hexagonal Ti$_5$Ge$_3$ (space group P6$_3$/mcm), Sr substituting for Ti (15-fold site), 1 out of 20 | HSE06 | electronic DOS in a window of about ±0.4 eV centered on the Fermi energy 0.433 states/eV per atom
tetragonal YbNbO$_4$ (space group I4$_1$/amd) | TPSS (remark: 4f levels left out) | calculated energy gap 4.17 eV; vs expt.: YbNbO4 (monoclinic fergusonite, C2/c): band gap 4.9 eV (powder, UV-vis diffuse reflectance)
tetragonal VMo$_4$GeSi$_2$ (space group I4/mcm) | HSE06 (remark: doubtful: it includes the strain energy of another functional's geometry) | heat of formation -0.39 eV per atom
rhombohedral BaSrPdAl (space group R3m) | rev-vdW-DF2 | electronic DOS in a window of about ±0.4 eV centered on the Fermi energy 0.879 states/eV per atom
Pd2Si (space group P31m), Ga substituting for Si (site 2 of 2), 1 in 9 | r²SCAN | cell length a 6.493 Å | lattice constant c 3.501 Å | mean distance between the dopant and its 9 nearest neighbours 2.644 Å | lattice volume change on a per-atom basis 0.591 %
orthorhombic KHgC$_2$N$_2$I (space group Cmcm) | HSE06 | calculated largest gap near E$_F$ 3.598 eV | calculated energy separation between the highest filled and lowest empty states 3.598 eV
monoclinic Mo$_2$S$_3$Te (space group C2/m), neutral Mo on the Te site, simulation box of 24 atoms | r²SCAN+rVV10 | net μ$_{spin}$ per cell 2 μB | highest spin magnetic moment among all atomic sites 2.008 μB
tetragonal CaRhPtGa$_2$ (space group P4/nmm) | r²SCAN (remark: doubtful) | electronic DOS in a window of about ±0.2 eV centered on the Fermi energy 0.339 states/eV per atom
tetragonal SrPdTe(1 1 0) slab (space group I4$_1$md), thickness t = 18.8 Å | r²SCAN | E$_{vac}$ − E$_{VBM}$ 3.69 eV
hexagonal V$_3$Ag$_2$SbS$_6$ (space group P$\bar{6}$2m), neutral Sb on the Ag site, simulation box of 36 atoms | r²SCAN | largest displacement of a host atom 0.076 Å
rhombohedral V$_5$Co$_8$(10$\bar{1}$1) slab (space group R$\bar{3}$m), thickness t = 11.8 Å | PET-OMat-S (machine-learned potential) | E$_{surf}$ 2.64 J m-2
Ca5AuZn4 (space group P4/mmm), (110) surface, 7.6 Å film | HSE06 | electronic DOS in a window of about ±0.2 eV centered on the Fermi energy 0.605 states/eV per atom
RhNiSi2 (space group P4mm), Pt substituting for Ni, 1 in 8 | HSE06 | ΔE$_{sub}$ -0.48 eV
tetragonal CrMnAl (space group I4mm), vanadium substituting for Cr, 1 out of 9 | r²SCAN | electronic DOS in a window of about ±0.4 eV centered on the Fermi energy 0.589 states/eV per atom
tetragonal BaIr$_2$Sn$_2$(1 0 1) slab (space group I4/mmm), thickness t = 12.5 Å | r²SCAN | mean NN distance 2.703 Å | distance between the top and bottom atomic planes of the slab 12.03 Å | shortest nearest-neighbor distance 2.490 Å
cubic Mn$_2$Rh$_6$B (space group Fm$\bar{3}$m), neutral interstitial H atom, simulation box of 36 atoms | r²SCAN | electronic DOS in a window of about ±0.4 eV centered on the Fermi energy 0.905 states/eV per atom | spin polarization near the Fermi level 30.11 % | net μ$_{spin}$ per cell 33.15 μB
Ta3MoC4 (space group Pm-3m) | r²SCAN | heat of formation -0.51 eV per atom
tetragonal GdScSi(1 0 0) slab (space group I4/mmm), thickness t = 8.3 Å | r²SCAN | electronic DOS in a window of about ±0.2 eV centered on the Fermi energy 0.642 states/eV per atom | spin polarization near the Fermi level 71.25 % | highest spin magnetic moment among all atomic sites 7.047 μB
tetragonal PtAgCu$_2$ (space group P4/mmm) | EAM (force field) (remark: doubtful: it relaxed to a cell whose proportions differ from the given one's by over 8%) | volume per atom 13.8 Å^3/atom
hexagonal LaZrNi$_8$B$_2$ (space group P6/mmm), neutral B vacancy defect, simulation box of 36 atoms | PBEsol | electronic DOS in a window of about ±0.4 eV centered on the Fermi energy 0.625 states/eV per atom
SrAg2BiF8 (space group P-1), neutral Bi-on-Ag antisite, 36-atom cell | r²SCAN | average outward movement of the atoms coordinating the defect site 0.047 Å | largest displacement of a host atom 0.365 Å
tetragonal MoIr(1 1 0) slab (space group P4/mmm), thickness t = 7.7 Å | r²SCAN+SOC | E$_{vac}$ − E$_F$ 4.69 eV
tetragonal Zr$_2$TaFe(1 1 0) slab (space group P4mm), thickness t = 4.4 Å | PBEsol+DMFT | calculated energy gap 0.00 eV
TiCo3Al2 (space group Cmmm), neutral Ti-on-Al antisite (site 3 of 3), 36-atom cell, from the pure elements | r²SCAN (remark: doubtful: it includes the strain energy of another functional's geometry) | defect formation enthalpy ΔH$_f$ 0.28 eV
monoclinic Y$_3$Au$_2$Ge$_4$(0 0 1) slab (space group C2/m), thickness t = 16.0 Å | PBEsol | E$_{vac}$ − E$_F$ 4.02 eV
Pd4AuCu, (110) film, about 12 Å thick, with Li for the outermost Au | PBEsol | mean NN distance 2.616 Å | vertical height h between the lowest and highest atoms 9.944 Å | nearest-neighbour separation between a substitutional atom and the host film 2.646 Å
hexagonal Pd$_2$Ni$_{12}$Ge$_7$ (space group P$\bar{6}$) | HSE06 | electronic DOS in a window of about ±0.4 eV centered on the Fermi energy 0.259 states/eV per atom
orthorhombic SrMgSn(0 1 0) slab (space group Pnma), thickness t = 7.3 Å | PET-OMAD-S (machine-learned potential) | E$_{surf}$ 0.77 J m-2
tetragonal CaAgF$_4$ (space group I4/mcm) | r²SCAN | cell length a 5.509 Å | lattice constant c 10.87 Å | density 4.508 g/cm^3 | mean NN distance 2.145 Å | mean interatomic distance between calcium and its 8 nearest neighbouring atoms 2.358 Å; vs expt.: a = 5.49 Å (powder, Guinier X-ray photographs)
orthorhombic WAlO$_4$ (space group Cmmm), Re substituting for W, 1 out of 4 | r²SCAN (remark: doubtful: a reported test of magnetic order or of stability may not show what is said of it) | ΔE$_{sub}$ 1.07 eV
rhombohedral YSc$_3$Ni$_4$(10$\bar{1}$0) slab (space group R$\bar{3}$m), thickness t = 6.4 Å | GAM | electronic DOS in a window of about ±0.2 eV centered on the Fermi energy 0.893 states/eV per atom
cubic MgYCu$_2$ (space group Fm$\bar{3}$m) | rev-vdW-DF2 | electronic DOS in a window of about ±0.2 eV centered on the Fermi energy 0.824 states/eV per atom | mean Fermi velocity ⟨v$_F$⟩ 4.370 10⁵ m/s